Calculated properties

crystal & space group & case & functional & remark & result & experiment \\
\hline
monoclinic ordered Ge0.8125Si0.1875 & Cm & -1.5% [010] uniaxial strain & PBE & - & ΔE vs. the undeformed cell 2.156 meV per atom; uniaxial stress (tension positive) -1.927 GPa & - \\
In2Ga2AlN5 & R3m & +1% uniaxial strain along [11-20] & PET-OMat-S (machine-learned potential) & - & volume 10.9 Å³ per atom & - \\
GaB3P4 & P-43m & - & PET-MAD-S 1.6 (machine-learned potential) & - & formation enthalpy -0.30 eV atom⁻¹ & - \\
trigonal ordered ZnS0.5Se0.5 & P3m1 & - & CHGNet 0.3.0 (machine-learned potential) & - & volume 21.9 Å³ per atom & - \\
rhombohedral CoRuSi4 & R-3m & at a pressure of 20 GPa & PBE & - & density of states within about 0.2 eV of the Fermi energy 0.322 states/eV per atom & - \\
Mg3Zn3TeS2Se3 & P31m & - & PBE & without LO-TO splitting & highest optical phonon frequency at Γ 350 cm⁻¹ & - \\
tetragonal NbP & I41md & - & PBEsol & - & c44 105.2 GPa; ν_VRH 0.268; polycrystalline longitudinal elastic wave velocity vl 7.293 km/s; polycrystalline transverse sound velocity 4.106 km/s; elastic Debye temperature θD 545.1 K & C44 109 GPa (tetragonal non-centrosymmetric, single crystal, 77 K, ultrasound pulse-echo) \\
tetragonal CaO6PbZr2 & P4/mmm & - & HSE06@PBE & - & computed band gap Eg 4.27 eV & - \\
TiSSe & - & sheet, on the lattice of MoSSe & PBE & - & average nearest-neighbour interatomic distance 2.444 Å; vertical distance between the top and bottom atoms 3.215 Å; average nearest-neighbor distance at the 6-coordinate Ti site 2.473 Å & - \\
hexagonal BiSe4Ta & P-6m2 & -3% isotropic strain within the (0001) plane & rev-vdW-DF2 & - & computed band gap Eg 0.00 eV & - \\
orthorhombic O4SnW & Pnna & -2.4% isotropic strain within the (010) plane & r2SCAN & - & CBM effective mass 1.30 mₑ & - \\
trigonal ordered NbSe0.75Te1.25 & P3m1 & - & rev-vdW-DF2 & - & theoretical density 6.879 g/cm^3; average nearest-neighbour interatomic distance 2.706 Å; lattice constant a 3.581 Å; cell length c 27.10 Å; average nearest-neighbor distance at the 6-coordinate Nb site 2.733 Å & - \\
trigonal PtRh2Ru3 & P3m1 & -1% isotropic strain within the (0001) plane & PBEsol & doubtful: it includes the strain energy of another functional's geometry & ΔE vs. the undeformed cell 10.99 meV per atom & - \\
trigonal Se4SnV & P3m1 & - & PBE+D3(BJ) & - & total magnetic moment per atom 0.18 μB/atom & - \\
rhombohedral Co8TaTi3 & R3m & - & PET-OMat-S (machine-learned potential) & - & VRH shear modulus G 100.1 GPa; Young's modulus (Voigt–Reuss–Hill average) 254.7 GPa; c11 328.7 GPa; c12 120.4 GPa; c13 109.5 GPa; c33 341.4 GPa & - \\
wurtzite InSb & P63mc & +2.4% [11-20] uniaxial strain & PBE & without LO-TO splitting & highest optical phonon frequency at Γ 165 cm⁻¹ & unstrained InSb (zincblende, F-43m): highest zone-centre phonon 179.6 cm⁻¹ (300 K, polarized micro-Raman) \\
hexagonal FeLiN & P63mc & -1.5% [0001] uniaxial strain & MACE-MPA-0 (machine-learned potential) & doubtful: it relaxed to a cell whose proportions differ from the given one's by over 8% & volume 10.3 Å³ per atom & - \\
orthorhombic S2SeSnZn2 & Imm2 & - & LDA & - & density of states within about 0.2 eV of the Fermi energy 0.210 states/eV per atom & - \\
trigonal S5SeSn3 & P3m1 & (0001) biaxial strain, ε∥ = -2.25%, ε⊥ = 0 & HSE06@PBE & - & computed smallest direct gap 1.923 eV & - \\
rhombohedral AsGaIn3P3 & R3m & +2% isotropic strain within the (0001) plane & PBEsol & - & lattice constant a 4.197 Å; cell length c 40.01 Å; theoretical density 4.749 g/cm^3; average nearest-neighbour interatomic distance 2.504 Å; shortest P–neighbor distance in the first coordination shell 2.358 Å; d_max from P to its first coordination shell 2.561 Å & - \\
monoclinic SSeTe6Zr4 & Pm & - & rev-vdW-DF2 & - & theoretical density 6.123 g/cm^3; average nearest-neighbour interatomic distance 2.770 Å; lattice constant a 6.618 Å; lattice constant b 3.834 Å; cell length c 13.27 Å; lattice parameter β (conventional cell) 90.17 degrees & - \\
tetragonal Co2Pt2Zr & I4/mmm & - & MACE-MPA-0 (machine-learned potential) & - & bulk modulus B 164 GPa & - \\
GeSiO4 & C2 & -0.75% biaxial strain in the (001) plane & PBE & - & computed band gap Eg 4.07 eV & - \\
tetragonal ordered Fe3Ge0.5Si0.5 & P4/mmm & - & PBE & - & volume 11.7 Å³ per atom & - \\